First-principles data

compound & symmetry & system & functional & remark & net magnetic moment μ [Bohr magnetons per atom] & observed \\
\hline
cubic Mo$_4$Co$_3$AlNb$_8$ & Pm$\bar{3}$m & - & DFT-PBEsol & - & 0.13 & - \\
rhombohedral ZrNiLa$_2$O$_6$ & R$\bar{3}$ & constrained to the La$_2$NiTiO$_6$ lattice & DFT-r2SCAN & - & 0.20 & - \\
CmO2 & Fm-3m & - & DFT-PBEsol & - & 2.00 & - \\
Co2AlSn & Cmcm & - & DFT-r2SCAN & - & 0.35 & - \\
tetragonal Rh$_6$CrY & P4/mmm & constrained to the YCrPt$_6$ lattice & DFT-PBEsol & - & 0.02 & - \\
tetragonal Ni$_2$AuCuCo & P4mm & under biaxial strain of -1.6% in the (001) plane & DFT (LDA) & - & 0.48 & - \\
tetragonal Pt$_2$MnSc & P4/mmm & under biaxial strain of -2.4% in the (001) plane & DFT-r2SCAN & - & 0.98 & - \\
tetragonal AlNi$_2$Co & P4/mmm & constrained to the CoNi$_2$Ga lattice & DFT (LDA) & - & 0.40 & - \\
tetragonal In$_3$NiMn$_2$ & P4/mmm & +3% (110) biaxial strain, out-of-plane dimension fixed & DFT-r2SCAN & - & 1.18 & - \\
orthorhombic Ni$_7$Pd$_2$Fe$_2$Mn & Pmm2 & - & vdW-DF & - & 1.19 & - \\
Gd2C & R-3m & -1% uniaxial strain along [0001] & DFT-HSE06 & - & 5.15 & unstrained Gd2C (anti-CdCl2-type layered rhombohedral, R-3m): saturation moment per atom = 5.2 μB (single crystal, 2 K, vibrating sample magnetometry) \\
orthorhombic VNbCr$_2$O$_8$ & Pmmm & - & DFT (LDA) & - & 0.49 & - \\
tetragonal Fe$_3$Pb$_4$O$_8$I & P4/mmm & external pressure of 3 GPa & DFT-HSE06 & - & 0.94 & - \\
trigonal VW$_2$S$_4$Te$_2$ & P3m1 & - & DFT (LDA) & doubtful: the smearing may have much effect on the result & 0.06 & - \\
Pd9NiAg2 & P4/mmm & -3% biaxial strain in the (001) plane & WC & doubtful: the k-mesh, or the interpolation on it, may be too coarse & 0.11 & - \\
WV2O6 & P42/mnm & -1.5% uniaxial strain along [100] & DFT-r2SCAN & - & 0.44 & - \\